| crystal | symmetry | case | method | remark | result | experimental value |
|---|---|---|---|---|---|---|
| Hf₃Sn | Cmcm | - | LAK | - | density of states within about 0.2 eV of the Fermi level 0.650 states/eV per atom | - |
| ScTiFe₂C | P4/mmm | on the lattice of ScMnFe2C | HSE06 | - | net moment 0.9 μB per atom | - |
| In3B2As5 | Imm2 | +3% biaxial strain in the (100) plane, other dimensions held | r2SCAN | - | mean distance to the nearest neighbour 2.317 Å; shortest distance from As to its first shell of neighbours 2.136 Å; longest distance from As to its first shell of neighbours 2.274 Å | - |
| PdO2F2 | P-1 | at 1 GPa | HSE06+D3 | - | calculated band gap 2.3 eV | - |
| AuAg₂Sn₄ | C2/m | - | r2SCAN | - | lattice constant a 13.23 Å; lattice constant b 4.432 Å; lattice constant c 5.845 Å; density 8.980 g/cm³; mean distance to the nearest neighbour 2.824 Å; β of the conventional cell 106.8 ° | - |
| NaLiWO4 | I-4 | on the lattice of NaLiCrO4 | PBEsol | doubtful | mean electron mass 1.75 electron masses | - |
| C₂H₆N₁₀O₂ | P-1 | at 6 GPa | PET-OMat-S+D3(BJ) (machine-learned potential) | doubtful: it relaxed to a cell whose proportions differ from the given one's by over 8% | volume 8 Å³ per atom | C2H6N10O2 (P-1) at ambient pressure: volume 8.77 Å³/atom (298 K, diffraction) |
| C6H8N2O2 | P21/c | - | r²SCAN+D4 | - | calculated band gap 2.4 eV | - |
| In₃GaAl₂As₆ | Cm | +1.2% biaxial strain in the (001) plane | r2SCAN | - | hole mass (harmonic mean over directions) 0.137 m_e; median energy of the optical transitions 4.078 eV; energy relative to the unstrained cell 2.568 meV/atom; mean in-plane stress, positive in tension 1.359 GPa | - |
| AlNi | C2/m | +3% biaxial strain in the (001) plane | LDA | - | density of states within about 0.2 eV of the Fermi level 0.456 states/eV per atom | - |
| C16H4Cl4N4 | P-1 | -0.5% biaxial strain in the (010) plane | PET-OMAD-S+D3(BJ) (machine-learned potential) | doubtful: it relaxed to a cell whose proportions differ from the given one's by over 8% | volume 12 Å³ per atom | unstrained C16H4Cl4N4 (P-1): volume 12.89 Å³/atom (296 K, diffraction) |
| C₇H₈O₂Se | P-1 | - | PBEsol | - | calculated smallest direct gap 2.475 eV | - |
| Co₃Ga₂Sn₂ | R-3m | - | SOGGA | - | density of states within about 0.2 eV of the Fermi level 0.415 states/eV per atom | - |
| Hf₂TaRu | P4/mmm | - | PBEsol | without LO-TO splitting | top optical phonon 179 cm⁻¹ | - |
| Ge2Bi2Se5 | Cm | - | r2SCAN | - | volume 28 Å³ per atom | - |
| Sr2VInAl2S8 | P-42m | - | LDA | doubtful: it includes the strain energy of another functional's geometry | energy of formation -1.3 eV per atom | - |
| Si3As4 | P-43m | - | PBEsol | doubtful: the gap is so narrow that the bands may be inverted | mean electron mass 0.27 electron masses | - |
| Rb₂TeSeS₄ | P1 | -2.4% uniaxial strain along [001] | PBEsol | - | mean electron mass 0.90 electron masses | - |
| Zr₂SnS₆ | P-3m1 | -3.6% biaxial strain in the (0001) plane | rev-vdW-DF2 | - | calculated band gap 0.5 eV | - |
| Ta₂MoFe | Fm-3m | - | r2SCAN | - | density of states within about 0.2 eV of the Fermi level 0.326 states/eV per atom; mean Fermi velocity 3.934 10⁵ m/s; shear modulus (Hill average) 117.1 GPa; Young's modulus (Hill average) 302.4 GPa; elastic constant C11 460.4 GPa; elastic constant C12 132.4 GPa | - |
| TaPt₇ | C2/m | - | GFN1-xTB (tight binding) | - | bulk modulus 199 GPa | - |
| CH₅NO₂ | Pc | at 1 GPa | HSE06+D3 | - | calculated band gap 6.5 eV | - |
| In₂GaAlP₄ | P3m1 | - | PET-OMAD-S (machine-learned potential) | - | volume 23 Å³ per atom | - |
| FrRb2NbTe4 | I-42m | - | LAK | - | mean electron mass 0.79 electron masses | - |
| NiAgPd₂Au₂ | P3m1 | - | SCAN+rVV10 | doubtful | spin polarisation near the Fermi level -72.78 % | - |
| Ga₄SbAs₃ | Cmc2₁ | - | PET-OMat-S+D3(BJ) (machine-learned potential) | - | volume 24 Å³ per atom | - |
| MgZn3Te4 | P-43m | - | PBEsol | - | elastic constant C44 25.72 GPa; Poisson's ratio (Hill average) 0.313; longitudinal speed of sound in a polycrystal 3.711 km/s; transverse speed of sound in a polycrystal 1.937 km/s; elastic Debye temperature 209.3 K | - |
| C₄H₁₀Se | P1 | +1% biaxial strain in the (010) plane | r²SCAN+D3(BJ) | - | hole mass (harmonic mean over directions) 4.047 m_e | - |
| Sr₂In₆Ge | P-3m1 | - | r2SCAN | - | density of states within about 0.2 eV of the Fermi level 0.454 states/eV per atom; shear modulus (Hill average) 17.91 GPa; Young's modulus (Hill average) 47.11 GPa; elastic constant C11 65.67 GPa; elastic constant C12 29.72 GPa; elastic constant C13 31.83 GPa | - |
| Sr₄Hf₃O₁₀ | I4/mmm | +1% biaxial strain in the (110) plane | r2SCAN | - | strain normal to the (110) plane -0.706 % | - |
| Hf₂Ir₂Co₂GaAl | P-4m2 | -2.4% biaxial strain in the (001) plane | PBEsol | doubtful | net moment 0.1 μB per atom | - |
| Ag13In3 | Amm2 | - | HSE06 | - | energy of formation 0.0 eV per atom | - |